Computed values

HSE06@PBE run on KLiTa2O6 (space group R3), +2.4% biaxial strain in the (0001) plane, other dimensions held finished: calculated band gap = 4.6 eV
BLYP run on ReTaNb2 (space group P2/m, monoclinic), lattice fixed to that of Nb2VRe finished: calculated band gap = 0.0 eV
PBE run on m-HfO2 finished: calculated band gap = 4.1 eV [experimental value: band gap 5.7 eV (monoclinic)]
HSE06@PBE run on GeBi2S2Te2, ultrathin sheet (remark: doubtful: the step to a band edge, which was taken from another method's bands, may not hold here) finished: calculated band gap = 0.3 eV
HSE06 run on Al2YLaO6 (space group P-3m1, trigonal) finished: calculated band gap = 5.0 eV
RPBE run on ZnSnTe2 (space group R-3m, rhombohedral), P = 4 GPa finished: calculated band gap = 0.0 eV
SCAN run on ZrWN2 (space group P-6), -2% biaxial strain in the (0001) plane finished: calculated band gap = 0.0 eV
PBE run on Ti3WHfC5 (space group R3m, rhombohedral), +1% uniaxial strain parallel to [0001] finished: calculated band gap = 0.0 eV
HSE06 run on ZnPbTe2 (space group P3m1, trigonal), lattice fixed to that of PbCdTe2 finished: calculated band gap = 1.3 eV
PW91 run on TiTa2C2 (space group R-3m, rhombohedral), lattice fixed to that of Ta2VC2 finished: calculated band gap = 0.0 eV
HSE06@PBE run on ordered In0.5Ga1.5O3 (space group Cm, monoclinic), P = 9 GPa finished: calculated band gap = 3.8 eV [experimental value: In0.5Ga1.5O3 (alloy, monoclinic beta-Ga2O3 type (dominant), C2/m): band gap 4.55 eV (film)]
HSE06 run on rorisite (CaFCl) (space group P4/nmm, tetragonal) finished: calculated band gap = 7.3 eV